First-principles data

When ilmenite-type magnesium metagermanate (external pressure of 4 GPa) is calculated with DFT-LDA, the calculated E_gap is 4.4 eV. Experimentally, MgGeO3 (Pbca) at ambient pressure has an optical gap of 5.68 eV (polycrystal, 295 K, diffuse reflectance). We ran PET-MAD-S 1.6 (machine-learned potential) on TiSiC2 (space group P-4m2) and found that its C44 is 87.30 GPa, its ν_VRH is 0.311, its longitudinal wave speed c_L in a polycrystal is 9.169 km s⁻¹, its aggregate shear-wave velocity V_S is 4.801 km s⁻¹ and its elastic-constant Debye temperature T_D is 704.7 K. When cubic BAs (space group F-43m) is calculated with GGA-PBEsol, the lattice parameter a is 4.769 Å, the volumetric mass density is 5.252 g/cm³, the nearest-neighbor distance averaged over all atoms is 2.065 Å, the shortest B nearest-neighbour distance is 2.065 Å and the maximum distance from B to its first-shell neighbors is 2.065 Å. Experiment gives BAs (F-43m) a = 4.78 Å (powder X-ray diffraction) and a density of 5.22 g/cm³ (zincblende, 300 K). We ran PET-OMAD-S (machine-learned potential) on BeZnSe₂ (beryllium zinc selenide) (space group P4̄m2, #115) and found that its aggregate shear-wave velocity V_S is 2.781 km s⁻¹ and its elastic-constant Debye temperature T_D is 342.1 K.